Computed values

MACE-MPA-0 (machine-learned potential) predicts that Sc2TiO5 (Cmcm) has an atomic volume of 12.9 Å³/atom.
vdW-DF3-opt1 gives BaSn2Te3 (barium tin telluride) (P-3m1, No. 164) (P3m1 ordering, 17% unlike pairs) a calculated energy gap of 0.48 eV.
In experiments on Cs2SiF6 (Fm-3m), the volume is 19.52 Å³/atom (diffraction). DFT (PBEsol) predicts that cesium hexafluorosilicate (Cs2SiF6) (Fm-3m, No. 225) has an atomic volume of 19.2 Å³/atom.
DFT (PBEsol) predicts that CaIn2Sb (calcium indium antimonide) (P4/mmm, No. 123) has an atomic volume of 25.9 Å³/atom.
When HgTe (F-43m) is measured, the volume is 34.01 Å³/atom (diffraction). PET-OMat-S+D3(BJ) (machine-learned potential) gives mercury telluride (HgTe) (P4_2/mnm, No. 136) an atomic volume of 37.3 Å³/atom.
In experiments on C20H8N2S4 (P21) at ambient pressure, the volume is 12.16 Å³/atom (298 K, diffraction). r²SCAN+D3(BJ) predicts that C20H8N2S4 (P2_1, No. 4) (P = 6 GPa) has an atomic volume of 9.6 Å³/atom.
MACE-MPA-0 (machine-learned potential) gives La4Sn2O (I4/mmm) an atomic volume of 29.7 Å³/atom.
DFT (PBEsol) predicts that PbGeSi4N8 (I-4, No. 82) (+3% shear, axes [100] and [001]) has an energy relative to the unstrained structure of 4.274 meV per atom and a τ_shear of 4.221 GPa.